Computed values

* MgZnSe2 (space group R3m), +1.6% biaxial strain in the (10-10) plane: SCAN calculated direct gap E_g,dir 1.958 eV
* MgHg2S3 (space group Cc): GGA-PBEsol (remark: doubtful: it relaxed to a cell whose proportions differ from the given one's by over 8%) conduction-band effective mass 0.09 m0
* monoclinic Bi₃InSTe₅ (space group Cm, #8): r²SCAN+rVV10 K_0 24 GPa
* CsAuHgS2 (space group Cmme): GGA-PBEsol (remark: doubtful) hole effective mass m_h* harmonically averaged over directions 0.643 m0
* delafossite PdCoO2 (space group R-3m), +1% uniaxial strain along [0001]: r²SCAN lattice parameter a 2.818 Å, c-axis length 17.93 Å, density 7.974 g/cc, mean NN distance 1.925 Å, shortest center-to-vertex distance in the Pd coordination polyhedron 2.016 Å, distance from Pd to its farthest first-shell neighbor 2.016 Å; vs lab value: unstrained PdCoO2 (3R delafossite, R-3m): a = 2.83, c = 17.745 Å (powder X-ray diffraction)
* tetragonal Fe₃Ni₅ (space group P4/mmm, #123): PET-OMat-S (machine-learned potential) (remark: without LO-TO splitting) ω_max(Γ) 286 cm⁻¹
* orthorhombic GaPt₂Sc (space group Cmcm, #63): GGA-PBEsol lowest Γ-point phonon frequency excluding acoustic modes (imaginary reported as negative) 64.86 cm⁻¹
* orthorhombic Al₂MoTi₃ (space group Cmmm, #65), +3% (100) biaxial strain, out-of-plane dimension fixed: r²SCAN near-Fermi-level density of states (DOS, window half-width ≈ 0.4 eV) 0.598 states/eV per atom, ΔE vs. the undeformed cell 26.75 meV atom⁻¹, ⟨σ_∥⟩ (tension positive) 8.805 GPa
* cubic CO₂ (carbon dioxide) (space group Fm3̄m, #225): GGA-PBEsol atomic volume 7.2 Å³ per atom; vs lab value: CO2 (Pa-3): volume 14.82 Å³/atom (150 K, diffraction)
* C6H22Br4N2Sn (space group P-1): HSE06+D3(BJ) (remark: doubtful) hole effective mass m_h* harmonically averaged over directions 2.929 m0
* orthorhombic Au₄BiSbSn₂ (space group Cccm, #66): r²SCAN (remark: doubtful: it includes the strain energy of another functional's geometry) enthalpy of formation -0.04 eV/atom
* monoclinic BGa₂Mn₂Y₂ (space group C2/m, #12), -0.5% isotropic strain within the (100) plane: HISS (remark: doubtful: it relaxed to a cell whose proportions differ from the given one's by over 8%) calculated band gap E_g 0.00 eV
* orthorhombic BaIrO₂ (space group Cmcm, #63): r²SCAN+SOC atomic volume 17.3 Å³ per atom
* tetragonal CCo₂MgRh (space group P4/mmm, #123), +2.25% (001) biaxial strain, out-of-plane dimension fixed: PBEsol+DMFT maximum long-time d-shell magnetic moment in the paramagnetic phase 0.540 Bohr magnetons, largest instantaneous d-shell moment m_inst 1.485 Bohr magnetons, mass enhancement factor 2.267
* triclinic ScPS₄ (scandium thiophosphate) (space group P1̄, #2), -1.5% isotropic strain within the (001) plane: LDA hole effective mass m_h* harmonically averaged over directions 1.171 m0
* cubic CoNiSn (space group F4̄3m, #216): PBEsol+SOC (remark: not the ground state) net magnetization 0.49 μB per atom